When LiNbO2 (P63/mmc) (+3% uniaxial strain along [1-100]) is calculated with HSE06 hybrid DFT, the calculated min. direct gap is 2.142 eV, the hole eff. mass (directional harmonic avg.) is 0.614 mₑ, the strain energy is 10.07 meV atom⁻¹ and the uniaxial stress σ (positive in tension) is 11.72 GPa. We ran DD-PBE0 on Cs2GeCl3Br (I4mm) (on the lattice of Cs2SnCl3Br) (remark: doubtful: differences from other cells or methods may come from unequal k-meshes, smearings or other settings) and found that its calculated min. direct gap is 3.603 eV. We ran vdW-DF2 on Rb3TaTe4 (I-43m) and found that its calculated min. direct gap is 1.311 eV. We ran HSE06+D3 on SiSe2 (silicon(IV) selenide) (P-3m1) and found that its calculated min. direct gap is 1.902 eV and its hole eff. mass (directional harmonic avg.) is 0.349 mₑ. We ran DD-r2SCANH on cubic Ba2BiTaO6 and found that its calculated min. direct gap is 4.197 eV. Experiment gives Ba2BiTaO6 (R-3) a band gap of 3.2 eV (film, 40 nm, optical absorption). When Si2H2Cl4 (P21/c) (under 4 GPa) is calculated with HISS, the calculated min. direct gap is 6.316 eV. We ran HSE06 hybrid DFT on KRbCu2C4 (P4/mmm) and found that its calculated min. direct gap is 3.227 eV and its median optical transition energy is 5.871 eV. When Al3BAs3Sb (Amm2) is calculated with DD-RSH-CAM, the calculated min. direct gap is 1.343 eV. We ran HSE06 hybrid DFT on Be2HgSSe2 (Cmc21) and found that its calculated min. direct gap is 2.881 eV and its hole eff. mass (directional harmonic avg.) is 0.433 mₑ. We ran DD-r2SCANH on MgGeAl2In2O8 (Cm) and found that its calculated min. direct gap is 4.709 eV. We ran RS-DDH on NaNbO3 (sodium metaniobate) (P4mm) (+1.8% shear, axes [001] and [110]) and found that its calculated min. direct gap is 4.609 eV. As measured, unstrained NaNbO3 (Pbcm) has a smallest direct gap of 4.45 eV (295 K, spectroscopic ellipsometry). When Zr2Pd2InAs (I-42d) is calculated with r2SCAN meta-GGA, the calculated min. direct gap is 0.594 eV. When BaCaAg2As2 (P-3m1) (ε_[11-20] = +1.5%, uniaxial) is calculated with HSE06 hybrid DFT, the calculated min. direct gap is 0.459 eV, the strain energy is 1.699 meV atom⁻¹ and the uniaxial stress σ (positive in tension) is 1.472 GPa. We ran HLE17 on Mg2SeS (Pmc21) and found that its calculated min. direct gap is 4.097 eV. We ran HSE06@PBE on a two-dimensional structure of SnCdSe2 and found that its calculated min. direct gap is 1.244 eV. We ran HSE06+D3(BJ) on Ag2TiCl6 (R-3) (constrained to the Ag2ZrCl6 lattice) and found that its calculated min. direct gap is 2.991 eV. We ran HSE06 hybrid DFT on TlAuCdS2 (P2/c) (constrained to the TlAgCdS2 lattice) and found that its calculated min. direct gap is 2.316 eV. When Sr4Zn2N2AsP (Pm) is calculated with HSE06 hybrid DFT, the calculated min. direct gap is 1.708 eV. When cubic lead(II) zirconate (Pm-3m) is calculated with evGW0@r2SCAN, the calculated min. direct gap is 3.084 eV and the median optical transition energy is 6.585 eV. We ran DD-RSH-CAM on C4H3F2N (Pbca) (under 3 GPa) and found that its calculated min. direct gap is 6.272 eV. We ran HSE06+D3(BJ) on Hf2ZrSn2S10 (P-3m1) and found that its calculated min. direct gap is 2.533 eV. We ran RS-DDH+SOC on Kr (krypton) (P63/mmc) (under 8 GPa) and found that its calculated min. direct gap is 10.82 eV. As measured, Kr (solid, Fm-3m) at ambient pressure has a band gap of 11.6 eV (single crystal). We ran HSE06 hybrid DFT on RuIn3 (P42/mnm) and found that its calculated min. direct gap is 1.124 eV. When BaAl2ZrO6 (P21/c) (under 10 GPa) is calculated with vdW-DF-C09, the calculated min. direct gap is 3.969 eV.